Ni6O7 in R-3 / r²SCAN / modulus of rigidity (G) 85 GPa / elastic modulus 220 GPa
CuGaTeS in Cc, (11-1)-oriented surface / r²SCAN / γ_surf 0.42 J/m2
NaYSe2 in R-3m / an estimate of Ce³⁺'s light (PBEsol ΔSCF and a learned potential's force constants, scaled to measurement) / estimated Ce³⁺ 5d→4f emission energy 2.51 eV
HfVAs in I4/mmm, (001) surface / r²SCAN / ΔE_ads of undissociated CH4 at the r²SCAN level -0.19 eV